GdAlO3 (R-3c) | LDA+U | highest spin moment of any atom 6.864 Bohr magnetons [experimental value: GdAlO3 (Pnma): ordered moment = 6.1 μB (for Gd, below 0.83 of the Néel temperature, neutron diffraction)]
LuNbS4 (P2/c) | sX-LDA | calculated band gap 1.09 eV
MnGa (Pm-3m) | PBEsol+DMFT | largest screened d-shell local moment in the paramagnetic phase 2.902 Bohr magnetons | maximum instantaneous local moment of a d shell 3.211 Bohr magnetons
Ca2PdCuAl4 (Amm2) | PET-MAD-S 1.6 (machine-learned potential) | compression modulus 58 GPa
BaZnO2 (Cmcm), +3% biaxial (010) strain at constant perpendicular cell length | rigid-ion Morse (force field) | E_strain 15.21 meV per atom | mean in-plane stress σ∥ (positive = tensile) 4.899 GPa
YVB4 (P6/mmm) | DFT-r2SCAN | compression modulus 218 GPa
Hf2InS (R3m) | DFT-PBEsol | density of states N(E) averaged over approximately EF ± 0.2 eV 0.460 states/eV per atom | mean Fermi speed 4.583 10⁵ m/s | polycrystalline shear modulus in the Voigt-Reuss-Hill approximation 50.19 GPa | aggregate Young's modulus Y (VRH) 132.2 GPa | elastic stiffness constant C11 166.6 GPa | elastic stiffness constant C12 76.54 GPa
Cu2AgSn2 (P-3m1) | SOGGA | ΔEf 0.00 eV atom⁻¹
PtO2 (P-3m1), fixed NiO2 cell | LDA+U (remark: doubtful: it relaxed to a cell whose proportions differ from the given one's by over 8%; without LO-TO splitting) | maximum zone-center phonon frequency (no LO-TO splitting) 646 cm-1 [experimental value: unstrained PtO2 (α, P-3m1): highest zone-centre phonon = 560 cm⁻¹ (Eg, highest of Raman-active modes only, Raman scattering)]
Cs2CaCd2Se4 (C2/m) | evGW0@r²SCAN | calculated lowest direct bandgap 2.991 eV
ordered ZrVSn0.5Ge0.5 (Imma) | DFT-PBEsol | density ρ 7.403 g/cc | average nearest-neighbor distance ⟨dNN⟩ 2.638 Å | lattice parameter a 5.340 Å | lattice parameter b 5.367 Å | unit-cell parameter c 14.89 Å | mean interatomic distance between tin and its 9 nearest neighbouring atoms 2.773 Å
Rb2Na2TiSe4 (C222) | DFT-r2SCAN | volume 34.6 Å³/atom
Ca2RhPt3 (R-3m), +6.75% shear deformation between [1-100] and [0001] | PET-OMat-S (machine-learned potential) | lowest optical phonon frequency at Γ (imaginary shown as negative) 72.48 cm-1
palmierite-type Sr3V2O8, (0001)-plane biaxial strain: -3.6% | PET-OMAD-S+D3(BJ) (machine-learned potential) | volume 12.7 Å³/atom [experimental value: unstrained Sr3V2O8 (R-3m): volume = 14.10 Å³/atom (diffraction)]
RbIrS2 (R3m), fixed CsIrS2 cell | DFT-PBEsol | lowest optical phonon frequency at Γ (imaginary shown as negative) 65.77 cm-1
TiMo7 (Cmmm) | DFT-HSE06 | volume 15.4 Å³/atom
MgSeO4 (I-4), +1.5% biaxial strain in the (001) plane, other dimensions held | MS0 | E_strain 0.075 meV per atom | mean in-plane stress σ∥ (positive = tensile) 0.419 GPa
Ni3Si (Fm-3m) | DFT-PBEsol | volume 10.5 Å³/atom
Ra4BiP3H4 (R3m) | PET-MAD-S 1.6 (machine-learned potential) | lowest optical phonon frequency at Γ (imaginary shown as negative) 27.78 cm-1
InGa3Te2Se2 (R3m) | r²SCAN+D3(BJ) | orientationally averaged effective hole mass (harmonic average) 0.228 m_0
TlIn3H4S4 (P1) | MACE-MPA-0+D3(BJ) (machine-learned potential) (remark: without LO-TO splitting) | maximum zone-center phonon frequency (no LO-TO splitting) 4170 cm-1
NiAu2In (P4/mmm) | DFT-HSE06 | density of states N(E) averaged over approximately EF ± 0.2 eV 0.386 states/eV per atom | mean Fermi speed 8.124 10⁵ m/s
ordered SnS0.25Se0.5Te0.25 (Cmmm) | DFT-HSE06 | ΔEf -0.34 eV atom⁻¹
ordered In0.8Ga0.2P0.2Sb0.8 (R3m) | optB86b-vdW | density of states N(E) averaged over approximately EF ± 0.2 eV 0.051 states/eV per atom